DFT (PBEsol) gives Co3Ni intermetallic [P2/m, #10] (+0.5% [001] uniaxial strain) a volume of 10.4 Å³ per atom.
MACE-MPA-0 (machine-learned potential) gives NbZr2GeO8 [P-4m2, #115] a volume of 11.3 Å³ per atom.
rigid-ion Morse (force field) gives SnSi3O8 [Immm, #71] (under biaxial strain of -1% in the (001) plane) a volume of 9.1 Å³ per atom.
r²SCAN+D3(BJ) gives Ge5C3 [P-43m] a volume of 14.4 Å³ per atom.
DFT-LDA predicts that Nb2VN3 [P-6m2] has a volume of 9.8 Å³ per atom.
PET-OMat-S (machine-learned potential) predicts that magnesium scandium sulfide thiospinel (initial structure: Fd-3m) has a volume of 21.9 Å³ per atom. In the lab, MgSc2S4 (Fd-3m) shows a volume of 21.43 Å³/atom (diffraction).
MS2 predicts that ScHf2Nb intermetallic [Pmm2, #25] has a volume of 21.1 Å³ per atom.
PET-OMat-S (machine-learned potential) predicts that Ga5PAs4 [I-4, #82] (under biaxial strain of +0.75% in the (001) plane) has a volume of 23.4 Å³ per atom.